[GGA-PBE] TaOs3 [P63/mmc]: density ρ = 20.60 g/cm^3, energy above the convex hull of competing phases = -5 meV per atom, E_coh per atom = 8.48 eV/atom, D(E_F) = 1.05 per eV per atom
[an optimally tuned hybrid with spin-orbit coupling] orthorhombic TaBaO₂N [Pmc2₁, no. 26]: computed band gap = 2.68 eV [experimental value: TaBaO2N (cubic perovskite, Pm-3m): band gap = 1.8 eV (powder, diffuse reflectance)]
[r²SCAN+U] orthorhombic Ga₂BaO₄ [Ima2, no. 46]: computed minimum direct energy gap = 3.66 eV
[r²SCAN+U] tetragonal TaCoBa₂O₆ [I4/mmm, no. 139]: maximum atomic magnetic moment μ_max = 2.99 Bohr magnetons, magnetization = 0.00 T, energy by which FM order is favored over the best competing order = -28 meV per magnetic atom
[r2SCAN meta-GGA] Li6Cd5Se6S2 [P-4m2]: computed band gap = 1.54 eV
[r2SCAN meta-GGA] SnSbAs2 [R-3m]: density ρ = 6.70 g/cm^3, E_coh per atom = 2.86 eV/atom, D(E_F) = 0.50 per eV per atom
[PBEsol+DMFT at 600 K, paramagnetic] wolframite-type MoMnO₄: largest DMFT instantaneous local moment m_inst along the spin quantisation axis = 4.80 Bohr magnetons, largest screened local moment along one axis from paramagnetic DMFT = 4.8 Bohr magnetons, computed energy gap of the paramagnetic state from dynamical mean-field theory = 2.2 eV
[HSEsol] hexagonal AlCs₂H₃ [P6₃mc, no. 186]: V/N = 26.0 Å^3/atom
[r2SCAN meta-GGA] orthorhombic LuCa₂F₇ [Aem2, no. 39]: V/N = 12.6 Å^3/atom
[r2SCAN meta-GGA] monoclinic GdOF [Cm, no. 8] (remark: the magnetic order is undecided): maximum atomic magnetic moment μ_max = 6.85 Bohr magnetons, magnetization = 0.00 T, energy by which FM order is favored over the best competing order = -4 meV per magnetic atom
[r2SCAN meta-GGA] hexagonal AlPdTh [P6̄2m, no. 189]: elastic shear modulus = 41.4 GPa, modulus of elasticity = 110 GPa
[r²SCAN+rVV10] monoclinic TaBr₄ [C2/m, no. 12]: V/N = 28.6 Å^3/atom
[GGA-PBE] tetragonal Ni₂Gd₃ [P4̄c2, no. 116]: computed band gap = 0.00 eV
[r²SCAN+D4] triclinic GaSe₃S₃Br₃ [P1̄, no. 2]: V/N = 30.5 Å^3/atom
[PBE+U] monoclinic CoSrF₄ [C2/c, no. 15]: magnetic moment per atom = 0.00 Bohr magnetons per atom
[PBEsol+U+V] monoclinic Fe₂NiLi₂O₅ [C2/m, no. 12], element: Fe: average Hubbard interaction ⟨U⟩ by the linear-response (LR) method = 5.53 eV, mean linear-response V (metal–ligand) = 0.80 eV, d-projected weight at the valence-band maximum (VBM) within PBEsol+U+V = 15 %